1. Au<sub>2</sub>ZnSnS<sub>3</sub>Te [Cm]: HSE06 hybrid DFT (remark: doubtful: it includes the strain energy of another functional's geometry) energy of formation -0.26 eV per atom
2. ordered Cd<sub>0.75</sub>Zn<sub>0.25</sub>S<sub>0.5</sub>Se<sub>0.5</sub> [P3m1]: PBEsol+D3 volume 24.6 Å³ per atom
3. Hf<sub>4</sub>ZnAlO<sub>2</sub> [P-6m2]: revTPSS density of states within about 0.2 eV of the Fermi level 0.740 states/eV per atom
4. In<sub>2</sub>GaP<sub>3</sub> [I-4m2], -2.25% biaxial strain in the (001) plane: mBEEF volume 23.3 Å³ per atom
5. InB<sub>3</sub>Sb<sub>2</sub>As<sub>2</sub> [Amm2], -4.5% biaxial strain in the (001) plane: r2SCAN meta-GGA density of states within about 0.2 eV of the Fermi level 0.192 states/eV per atom, energy relative to the unstrained cell 41.88 meV/atom, mean in-plane stress, positive in tension -8.203 GPa
6. Cu3Au-type TiIr<sub>3</sub>: HSE06 hybrid DFT volume 14.1 Å³ per atom [experimental value: volume = 14.36 Å³/atom (diffraction)]
7. Pt<sub>2</sub>CuZn [Cmmm]: PET-OMat-S (machine-learned potential) (remark: without LO-TO splitting) top optical phonon 219 cm⁻¹
8. ordered AgScS<sub>1.5</sub>Se<sub>0.5</sub> [C2], +2% biaxial strain in the (001) plane: r2SCAN meta-GGA volume 25.2 Å³ per atom
9. In4NP2As [Cm]: N12 volume 22.9 Å³ per atom
10. Sn<sub>2</sub>TiS<sub>2</sub>Se<sub>4</sub> [P-3m1], +1.5% biaxial strain in the (0001) plane: MACE-MPA-0+D3(BJ) (machine-learned potential) volume 23.7 Å³ per atom
11. HfVW [P4/nmm]: r2SCAN meta-GGA resistivity from phonons at 300 K (in the basal plane) 35.40 μΩ cm, resistivity from phonons at 300 K (along c) 87.81 μΩ cm, electron-phonon coupling constant λ 1.047, electrons' mean free path at 300 K 2.355 nm
12. Ta2V3CN4 [P3m1]: DFT (PBEsol) bulk modulus 340 GPa
13. V3NbN4 [Pmm2]: HSE06 hybrid DFT calculated band gap 0.00 eV
14. VCr<sub>3</sub>B<sub>2</sub> [Fmm2], +0.8% uniaxial strain along [001]: HSE06 hybrid DFT density of states within about 0.2 eV of the Fermi level 0.464 states/eV per atom, energy relative to the unstrained cell 1.036 meV/atom, uniaxial stress, positive in tension 4.001 GPa
15. HfNb2Si2C5 [R3m]: r2SCAN meta-GGA volume 13.0 Å³ per atom
16. NbCo<sub>3</sub>Al<sub>2</sub> [P4/mmm], at 10 GPa: SevenNet-0 (machine-learned potential) volume 12.1 Å³ per atom